InSc2Zr intermetallic in P4/mmm, tetragonal was studied in r²SCAN, where its ρλ figure of merit for basal-plane transport equals 11.01 10⁻¹⁶ Ω m² and its c-axis resistivity scaling figure of merit (ρ_0λ) equals 28.83 10⁻¹⁶ Ω m². Within GGA-PBEsol, Cu2Lu2Sr2Se3S3 in Cm, monoclinic (uniaxial [010] strain of +1.5%) (remark: without LO-TO splitting) is found to have a highest Γ-point phonon frequency of 287 cm-1. AlMg2Zn3Y3La3 in Imm2, orthorhombic was studied in MACE-MPA-0 (machine-learned potential), where its atomic volume equals 26.4 A^3/atom. Within PBEsol+D3(BJ), CaAl2S4 in R-3m (+1.5% shear strain between [1-100] and [0001]) is found to have a softest optical mode frequency at q = 0 (negative if unstable) of 44.51 cm-1. Within PET-OMAD-S (machine-learned potential), Na3KC4N4 in Fmm2, orthorhombic is found to have a largest normal-mode wavenumber at the simulation cell's Brillouin-zone center of 2112 cm-1. Within optB86b-vdW, half-Heusler TiPtGe in F-43m (+1.5% biaxial strain in the (110) plane) is found to have a computed direct band gap of 1.556 eV. Within r²SCAN+rVV10, MnPt5 in Cmmm is found to have a net magnetization of 0.86 Bohr magnetons per atom. Within LDA, In2AsSb in P4/nmm, tetragonal is found to have an electronic DOS in a window of about ±0.2 eV centered on the Fermi energy of 0.390 states/eV per atom. Ca2NaKF2Br4 in Amm2, orthorhombic was studied in HSE06, where its computed direct band gap equals 5.772 eV. PbSn2STe2 in Cm, monoclinic was studied in PET-OMat-S (machine-learned potential), where its atomic volume equals 31.2 A^3/atom. As measured, ZrO (Fm-3m) has a volume of 12.33 Å³/atom (diffraction). cubic ZrO was studied in HSE06, where its atomic volume equals 11.7 A^3/atom. TaAuAg intermetallic in P4/nmm, tetragonal was studied in PET-OMat-S (machine-learned potential), where its atomic volume equals 17.8 A^3/atom. Within r²SCAN, lanthanum silver telluride (LaAgTe) in P4/nmm, tetragonal is found to have an electronic DOS in a window of about ±0.2 eV centered on the Fermi energy of 0.226 states/eV per atom. Within PET-MAD-S 1.6 (machine-learned potential), lanthanum nickel arsenide (LaNi2As2) in I4/mmm, tetragonal (+1.5% (001) biaxial strain, out-of-plane dimension fixed) (remark: without LO-TO splitting) is found to have a highest Γ-point phonon frequency of 221 cm-1. BaSrF2 in R-3m was studied in HSE06, where its softest optical mode frequency at q = 0 (negative if unstable) equals 73.43 cm-1. Within GGA-PBEsol, In2B2P3As in R3m, rhombohedral (remark: without LO-TO splitting) is found to have a highest Γ-point phonon frequency of 701 cm-1. titanium tin oxide (TiSnO4) in I41/amd, tetragonal (cell parameters taken from HfSnO4) was studied in PBEsol+DMFT, where its maximum PM-phase persistent d-shell moment equals 0.000 Bohr magnetons and its largest instantaneous d-electron local moment equals 1.207 Bohr magnetons. vanadium copper rhenium arsenide (V4CuRe3As4) in I4mm, tetragonal was studied in PBEsol+DMFT, where its maximum PM-phase persistent d-shell moment equals 0.170 Bohr magnetons, its largest instantaneous d-electron local moment equals 1.811 Bohr magnetons and its mass enhancement m*/m equals 1.162. Ti3Pt intermetallic in Pm-3n, cubic was studied in r²SCAN, where its electronic DOS in a window of about ±0.2 eV centered on the Fermi energy equals 1.183 states/eV per atom. sodium bismuth indium sulfide (Na2BiInS4) in P2/m, monoclinic (cell parameters taken from Na2BiInSe4) was studied in SevenNet-0 (machine-learned potential), where its softest optical mode frequency at q = 0 (negative if unstable) equals 31.54 cm-1. Within GGA-PBEsol, zirconium niobium titanium nitride (ZrNbTiN3) in P6322, hexagonal is found to have an electron-phonon resistivity at 300 K of 34.4 μΩ-cm. Within rigid-ion Morse (force field), SnGeO4 in Pmmm, orthorhombic (uniaxial [100] strain of +4.5%) (remark: without LO-TO splitting) is found to have a highest Γ-point phonon frequency of 938 cm-1. K6O2S in P-31m, trigonal was studied in r²SCAN, where its atomic volume equals 30.7 A^3/atom. Within rVV10, magnesium thallium sulfide (MgTl2S4) in R-3m, rhombohedral (remark: without LO-TO splitting) is found to have a highest Γ-point phonon frequency of 334 cm-1. BaCo2Si2 in I4/mmm was studied in SevenNet-l3i5 (machine-learned potential), where its softest optical mode frequency at q = 0 (negative if unstable) equals 93.46 cm-1. Within r²SCAN, AsGa2Al2N5 in R3m (on the lattice of InGa2Al2N5) is found to have a mean nearest-neighbor separation of 1.937 angstrom and an avg. NN distance at the As site (4 neighbors) of 2.156 angstrom. Hf2AuCu intermetallic in P4/mmm, tetragonal was studied in r²SCAN, where its ρ_calc equals 14.23 g/cm^3, its mean nearest-neighbor separation equals 2.830 angstrom, its lattice constant a equals 3.264 angstrom, its cell parameter along the c axis equals 6.764 angstrom and its avg. NN distance at the Au site (14 neighbors) equals 3.088 angstrom. Hf5Cu intermetallic in P4/mmm, tetragonal was studied in LDA (remark: doubtful: it includes the strain energy of another functional's geometry), where its ΔE_f equals -0.01 eV per atom. Within PET-OMat-S (machine-learned potential), Ga3AlN4 in P-43m (+1.6% biaxial strain in the (001) plane) is found to have an atomic volume of 11.7 A^3/atom. In experiments on Lu2In (P63/mmc), a = 5.239, c = 6.569 Å (powder). Within r²SCAN, Lu2In intermetallic in P63/mmc, hexagonal is found to have a lattice constant a of 5.240 angstrom, a cell parameter along the c axis of 6.547 angstrom, a ρ_calc of 9.914 g/cm^3 and a mean nearest-neighbor separation of 3.108 angstrom. Within BEEF-vdW, scandium zirconium phosphide (ScZrP2) in P4/mmm, tetragonal is found to have a ΔE_f of -1.44 eV per atom. Within r²SCAN, Cd2Pb2SeS3 in C2 is found to have a reciprocal of the direction-averaged inverse hole effective mass of 0.372 mₑ.